Computed values

r2SCAN meta-GGA gives orthorhombic CaMgAg₆ (#25) a mean atomic volume of 18.9 A^3/atom. r²SCAN+rVV10 predicts that monoclinic Cs₂Rb₃KH₆ (#12) has a hole mass 3° off the c-axis of 0.79 m_0, a hole eff. mass (b direction) of 1.0 m_0 and a hole effective mass mh* at 3° from the (100) normal of 1.8 m_0. r²SCAN shifted to the HSE06 gap+SOC gives tetragonal LiUO₂(PO₄)·4H₂O (#85) a refractive index at 589 nm (E ⊥ c) of 1.58 and a refractive index at 589 nm for light polarized along c of 1.67. r2SCAN meta-GGA gives tetragonal SrMg₂PtGe (#107) (remark: metallic, and in good metals electrons carry most of the heat) a Wiedemann–Franz electronic thermal conductivity at room temperature of 48 W/m·K, a Pugh ratio (K/G) of 2.16, a longitudinal acoustic velocity of 4.13 km s⁻¹, a transverse sound velocity of 2.21 km s⁻¹, a mean acoustic wave velocity of 2.47 km s⁻¹, a Debye temperature TD of 260 K and an amorphous limit of the lattice thermal conductivity of 0.60 W/m·K. r2SCAN meta-GGA gives tetragonal TiFeAl₅ (#123) a net magnetic moment μ of 0.00 μB/atom. r²SCAN+rVV10 gives cubic V₄SbTe₈ (#216) a closest V–Te contact distance of 2.69 angstrom and a closest Sb–Te contact distance of 2.83 angstrom. r²SCAN+rVV10 gives tetragonal SrZnCl₄ (#88) an average Bader volume of Sr of 18.3 Å3, an average Bader volume of Zn of 11.7 Å3 and an average Bader volume of Cl of 29.8 Å3. r2SCAN meta-GGA predicts that Fe2Co3Ir2 (C2/m) has a mean atomic volume of 12.3 A^3/atom. r2SCAN meta-GGA predicts that Zr5Al3 (P63/mcm) has an E_form of -0.39 eV atom⁻¹. Measurements on Zr5Al3 (I4/mcm) find a formation enthalpy of -384 kJ/mol (Knudsen effusion). r²SCAN+rVV10 predicts that monoclinic AuAsSe (#8) has a bandgap calculated with spin–orbit coupling (SOC) of 0.00 eV. r2SCAN meta-GGA predicts that monoclinic Ni₂IrSn₄ (#12) has a DOS at the Fermi level of 0.46 per eV per atom. r²SCAN+U gives MnIn(BF4)2 (P-3m1) a hole effective mass in the ab plane of 7.6 m_0 and an effective mass of holes in the c direction of 0.12 m_0. r2SCAN meta-GGA predicts that monoclinic K₆Si₂O₇ (#14) has an incompressibility of 46 GPa. r2SCAN meta-GGA predicts that tetragonal Ti₄Nb₃Al (#123) (remark: metallic, and in good metals electrons carry most of the heat) has a Pugh ratio (K/G) of 3.14, a longitudinal acoustic velocity of 5.35 km s⁻¹, a transverse sound velocity of 2.53 km s⁻¹, a mean acoustic wave velocity of 2.85 km s⁻¹, a Debye temperature TD of 328 K and an amorphous limit of the lattice thermal conductivity of 0.87 W/m·K. r2SCAN meta-GGA predicts that Ta3CuAl2C (Fd-3m) has a D(EF) with spin-orbit interaction of 0.32 per eV per atom and a cohesive energy with SOC of 6.43 eV atom⁻¹. r2SCAN meta-GGA gives monoclinic YIr₆B₅ (#12) an unscreened Drude plasma frequency ħω_p of 3.86 eV, an unscreened plasma energy (minimum over polarisation directions) of 2.59 eV, a lowest plasmon energy ħω_pl of 23.41 eV, a solar absorptance αs (opaque) of 48 %, a visible transmittance T_vis at a film thickness of 10 nm of 22 % and a width of the hyperbolic region of 0.00 eV.